Computed values

## HfZrV2S8 (space group C2/m)
r²SCAN+D3(BJ) results
density of states within about 0.4 eV of the Fermi level: 0.401 states/eV per atom
spin polarisation near the Fermi level: 85.11 %
largest spin moment on one atom: 1.198 μB

## MnTa2F12 (space group P-1), sheet, 1 layer
LDA results
largest spin moment on one atom: 4.570 μB

## C15 TiCo2 (space group Fd-3m), tantalum at the cobalt position (TaCo), 1-in-16 replacement
r2SCAN results
lattice constant a: 6.658 Å
mean distance from the doped site to its 6 nearest neighbours: 2.390 Å
change in volume per atom: 3.657 %

## Ti3Pt3Ge2Si (space group Imm2)
HSE06 results
remark: doubtful
mean electron mass: 0.56 electron masses

## MoWRu4Ni4 (space group Amm2)
optB88-vdW results
energy of formation: 0.13 eV per atom

## Ga2AlP3 (space group Cc), (010) face, 11.6 Å thick layer
HSE06 results
surface energy: 0.95 J/m²

## V3Mo3Si2 (space group R32), (10-10) face, 3.9 Å thick layer
PBEsol results
work function: 4.23 eV

## Cu2InAlS2Se2 (space group C2), (100) surface, 11.0 Å film
HSE06 results
surface energy: 0.87 J/m²

## Cu4Hg2Si2S4Te3Se (space group P1)
PBEsol results
energy of formation: -0.25 eV per atom

## InAl3P2Sb2 (space group R3m), (11-20) surface, 4.2 Å film
r2SCAN results
ionization potential: 5.67 eV

## Hf2TaSe3Te3 (space group P3m1), neutral tantalum on the hafnium site (TaHf) (next to 6 Te), 36-atom simulation cell, with respect to the elemental phases
rVV10 results
defect formation energy: 1.39 eV

## TaCrN (space group P31m), (10-10) face, 4.4 Å thick layer
r²SCAN+rVV10 results
density of states within about 0.2 eV of the Fermi level: 0.451 states/eV per atom
spin polarisation near the Fermi level: 42.58 %
largest spin moment on one atom: 2.530 μB

## D88 Zr5Si3, ruthenium at the zirconium position (RuZr) (8-fold site), Ru doping level: 10%
PBEsol results
density of states within about 0.4 eV of the Fermi level: 0.576 states/eV per atom

## Pt3In (space group I4/mmm), (100) surface, 6.1 Å film
r2SCAN results
density of states within about 0.2 eV of the Fermi level: 0.820 states/eV per atom

## CuC4N2H4Cl2, neutral Cl vacancy in a sheet, 26-atom cell
PBEsol results
remark: doubtful
calculated widest gap near the Fermi level: 0.269 eV

## ordered Si0.5Ge0.1875Sn0.3125 (space group P1), lead at the silicon position (PbSi) (site 5 of 8), 1-in-16 replacement
r2SCAN results
substitution energy: 0.83 eV

## Cu2ZnSnS4 (space group I-42m)
CAM-B3LYP results
calculated widest gap near the Fermi level: 4.026 eV
calculated gap between filled and empty levels: 4.026 eV

## Na3LaCl6 (space group R-3)
HSE12s results
calculated band gap: 6.79 eV

## ZrCoCu2 (space group Fmmm)
PBEsol results
volume: 13.2 Å³ per atom

## HfAg, (001)-oriented slab, ca. 13 Å thick, outermost hafnium exchanged for titanium
r2SCAN results
remark: doubtful
work function: 4.05 eV

## wolframite-type FeWO4
PET-OMat-S (machine-learned potential) results
volume: 11.8 Å³ per atom
lab value: volume = 11.13 Å³/atom (diffraction)

## Bi2STeI2, sheet
PBEsol results
remark: doubtful
electron affinity: 4.65 eV

## Ba2Bi2O2Te3 (space group C2/m), (010) face, 4.3 Å thick layer
r²SCAN+D3(BJ) results
surface energy: 0.48 J/m²

## InGa4AlN3As3 (space group P3)
HSE06 results
remark: doubtful: it includes the strain energy of another functional's geometry
energy of formation: -0.26 eV per atom